DFT results

When unstrained BN (F-43m) is measured, the volume is 5.91 Å³/atom (diffraction). When wurtzite BN ((0001) biaxial strain, ε = +1.2%) is calculated with PET-OMAD-S (machine-learned potential), the volume is 6 A^3/atom. When MnFeNi$_{2}$ (space group No. 123) is calculated with DFT (LDA), the net magnetization is 1.8 μB/atom. We ran hybrid DFT (HSE06) on GeSi$_{2}$ (space group No. 15) ((001) biaxial strain, ε = -3.6%) and found that its theoretical bandgap energy is 0.8 eV. We ran DFT-PBEsol on LaPdRuSn2 (space group I-4m2) (-1.6% uniaxial strain along [001]) and found that its volume is 22 A^3/atom. When NaAuRe$_{2}$O$_{8}$ (space group No. 82) (6 GPa) is calculated with BLYP, the theoretical bandgap energy is 1.0 eV. We ran PET-MAD-S 1.6+D3(BJ) (machine-learned potential) on MgScS$_{2}$I (space group No. 119) (remark: without LO-TO splitting) and found that its highest-frequency Γ mode without LO–TO splitting is 369 1/cm. We ran HSE06@PBE on BeBrCl (space group No. 46) (under uniaxial strain of -2% in the [001] direction) and found that its theoretical bandgap energy is 7.0 eV. We ran DFT-PBE on Fe$_{3}$AlH (space group No. 221) (magnetic ordering: ferromagnetic) and found that its net magnetization is 1.2 μB/atom. When berthierite (FeSb$_{2}$S$_{4}$) ((001) biaxial strain, ε = -1.2%) is calculated with PBE0, the theoretical bandgap energy is 2.2 eV. When AlNbO$_{4}$ (space group No. 30) ((100) biaxial strain, ε = -2.25%) is calculated with MACE-MPA-0 (machine-learned potential) (remark: without LO-TO splitting), the highest-frequency Γ mode without LO–TO splitting is 868 1/cm. When Co$_{4}$NiSi$_{10}$ (space group No. 12) is calculated with MACE-MPA-0 (machine-learned potential), the Hill shear modulus is 70.56 GPa and the VRH Young's modulus is 188.5 GPa. When Li$_{3}$Co$_{4}$SnO$_{8}$ (space group No. 12) is calculated with DFT (r2SCAN), the theoretical gap between occupied and unoccupied bands at the sampled k-points (may overestimate the band gap, reported as 0 below 0.1 eV) is 0.00 eV. We ran DFT (r2SCAN) on NaNiOF$_{2}$ (space group No. 2) and found that its maximum site-projected spin moment is 1.960 μ_B. Measurements on Ag5SbS4 (Cmc21) find a band gap of 1.62 eV (stephanite, powder, diffuse reflectance spectroscopy). We ran HSE06@PBE on stephanite (Ag$_{5}$SbS$_{4}$) and found that its theoretical minimum direct band gap is 1.299 eV. When SnGeSi$_{2}$O$_{8}$ (space group No. 44) (under uniaxial strain of +1.5% in the [010] direction) is calculated with DFT-PBEsol, the effective mass of electrons is 0.30 m0. We ran DFT (LDA) on BaGeCO (space group No. 156) (remark: doubtful) and found that its effective mass of electrons is 0.62 m0. Experiment gives WC (hexagonal, P-6m2) a formation enthalpy of -38.1 kJ/mol (298 K, error above 10%). We ran DFT (LDA) on WC (space group No. 225) and found that its E$_{f}$ is 0.2 eV/atom. When hcp Pt (space group No. 194) is calculated with DFT (LDA), the average v$_{F}$ is 3.756 10⁵ m/s and the E − E$_{fcc}$ is 65.75 meV/atom. When ordered FeSe$_{0.25}$Te$_{0.75}$ (space group No. 99) is calculated with LDA (VWN), the theoretical bandgap energy is 0.0 eV. We ran DFT-PBE on ordered Mg$_{0.125}$Zn$_{0.875}$S (space group No. 156) ((0001) biaxial strain, ε = +1%) and found that its unit cell dimension a is 7.819 angstrom, its c-axis lattice parameter is 6.295 angstrom, its ρ is 3.679 g cm⁻³, its mean distance to the closest neighbouring atom is 2.371 angstrom, its shortest S–neighbor distance in the first coordination shell is 2.361 angstrom and its distance from S to its farthest first-shell neighbor is 2.459 angstrom. When Cu$_{4}$Cd$_{4}$AsP$_{3}$ (space group No. 215) (constrained to the Cu$_{4}$Zn$_{4}$AsP$_{3}$ lattice) is calculated with DFT-PBEsol, the density of electronic states g(E) within roughly 0.4 eV on either side of the Fermi level is 0.065 states/eV per atom. When a sheet of GeSb2Te4 (-2% biaxial strain in its plane) is calculated with rSCAN, the theoretical bandgap energy is 0.6 eV. We ran DFT-PBEsol on RuWO$_{5}$ (space group No. 107) (constrained to the SnWO$_{5}$ lattice) and found that its density of electronic states g(E) within roughly 0.2 eV on either side of the Fermi level is 0.355 states/eV per atom and its electron spin polarization in an energy window around E$_{F}$ is -37.91 %. When InPO4 (space group Pnma) (-1.2% uniaxial strain along [010]) is calculated with PBE0@PBE, the theoretical minimum direct band gap is 5.877 eV.